First-principles data

WMo3Se8 (P-6m2), +1.5% uniaxial strain along [11-20]; r2SCAN+D3(BJ); E(ε) − E(0): 2.456 meV atom⁻¹; σ (uniaxial, tension positive): 2.519 GPa
Pb3Si5 (Cm); HSE06 hybrid DFT; theoretical VBM–CBM gap: 0.0 eV
SrPdAu4 (F-43m); SevenNet-0 (machine-learned potential) (remark: without LO-TO splitting); top zone-centre optical mode: 186 cm^-1
BaPbBO3Br (P3), +2.4% biaxial strain in the (0001) plane; DFT-LDA; theoretical minimum direct band gap: 3.912 eV
trigonal selenium, uniaxial strain ε = +1.5% along [1-100]; rVV10 (remark: doubtful: it relaxed to a cell whose proportions differ from the given one's by over 8%); volume per atom: 27 Å³ per atom; vs experiment: unstrained Se (P3221): volume = 27.10 Å³/atom (diffraction)
1T-titanium disulfide, uniaxial strain ε = -2% along [11-20]; vdW-DF3-opt1; volume per atom: 18 Å³ per atom; vs experiment: unstrained TiS2 (P-3m1): volume = 18.96 Å³/atom (diffraction)
B2Al4AsSb5 (P3m1), +2.25% shear deformation between [0001] and [1-100]; TPSS; E(ε) − E(0): 1.237 meV atom⁻¹; shearing stress: 0.696 GPa
SrPdAuSi2 (I-4m2), uniaxial strain ε = -1.2% along [110]; r2SCAN+SOC; electronic DOS in a window of about ±0.2 eV centered on the Fermi energy: 0.419 states/eV per atom; E(ε) − E(0): 0.783 meV atom⁻¹; σ (uniaxial, tension positive): -1.114 GPa